DFT results

DFT-PBEsol predicts that Co2PtPdNi4 [Pmmm] has a cell volume per atom of 11.6 Å^3/atom.
rev-vdW-DF2 gives Mo3ReS8 [Imm2] a cell volume per atom of 17.7 Å^3/atom.
DFT (LDA) gives AuCuSc2O4 [P-6m2] (P = 9 GPa) a cell volume per atom of 12.0 Å^3/atom.
DFT-PBEsol predicts that GeSi5N8 [Pm] (-0.8% biaxial strain in the (001) plane) has a cell volume per atom of 10.7 Å^3/atom.
Experimentally, HfO2 (P21/c) has a volume of 11.53 Å³/atom (diffraction). DFT-PBE predicts that rutile HfO2 has a cell volume per atom of 12.8 Å^3/atom.
When Co2Si (Pnma) is measured, the volume is 10.89 Å³/atom (diffraction). DFT-PBE gives Co2Si [Fm-3m] (↑↓↑↓ spin stacking of (111) planes) a cell volume per atom of 12.2 Å^3/atom.
PET-OMat-S (machine-learned potential) gives Bi2VAsO8 [I-4] (+0.8% isotropic strain within the (110) plane) a cell volume per atom of 13.2 Å^3/atom.
PBE+D3(BJ) gives MoSSe [P63mc] (+0.75% isotropic strain within the (0001) plane) a cell volume per atom of 18.6 Å^3/atom.
DFT-PBEsol gives Ba2BiTaO6 [Pmm2] a cell volume per atom of 17.5 Å^3/atom.
DFT-PBEsol predicts that SnGe3S4 [Cmmm] has a cell volume per atom of 20.2 Å^3/atom.
PBE+U gives Li3VP2O8 [C2/m] a cell volume per atom of 10.0 Å^3/atom.
DFT (LDA) predicts that WAl2 [Cmmm] has a cell volume per atom of 14.7 Å^3/atom.